Ca2H4SrTe (P3m1, no. 156)
functional: HSE06 hybrid DFT
computed band-gap energy: 1.22 eV

ILaN2Zr (Cmcm, no. 63)
functional: r2SCAN+rVV10
computed band-gap energy: 1.36 eV

Cs3P5Si3 (Pmm2, no. 25)
functional: HSEsol
computed band-gap energy: 0.93 eV

CsCu2NbSe4 (Ama2, no. 40)
functional: HSE06 hybrid DFT
computed band-gap energy: 2.38 eV

KBiP2S6 (P21)
functional: HSE06 hybrid DFT
computed band-gap energy: 3.07 eV
experiment: optical gap = 2.3 eV (give or take 0.1, at room temperature, by diffuse reflectance, on a powder)

Fe5O8 (P-1, no. 2)
functional: r2SCAN+U
computed band-gap energy: 0.19 eV

BNU2 (P-3m1, no. 164)
functional: r2SCAN meta-GGA
computed band-gap energy: 0.00 eV

As2CaMgZn (P3m1, no. 156)
functional: an optimally tuned hybrid with spin-orbit coupling
computed band-gap energy: 1.65 eV

B2BeO4 (I-4, no. 82)
functional: DD-r2SCANH
computed band-gap energy: 10.93 eV

Hf2S6Zr (P-31m, no. 162)
functional: r2SCAN+rVV10
computed band-gap energy: 1.26 eV

Ho5O5Br3Cl2 (P4/n)
functional: r2SCAN+rVV10
remark: 4f levels left out
computed band-gap energy: 5.14 eV

BrSe2 (Cm, no. 8)
functional: HSE06 hybrid DFT
computed band-gap energy: 2.44 eV

BaS5Si2 (Fd-3m, no. 227), start: r²SCAN
functional: GW (G0W0@r2SCAN)
computed band-gap energy: 4.61 eV

PbFCl-type europium oxychloride
functional: r2SCANh
computed band-gap energy: 1.51 eV

F6Fe2Sr (C2/c, no. 15)
functional: r2SCAN+U
computed band-gap energy: 2.74 eV

FeLi2O3 (Cc, no. 9)
functional: r2SCAN+U
computed band-gap energy: 0.75 eV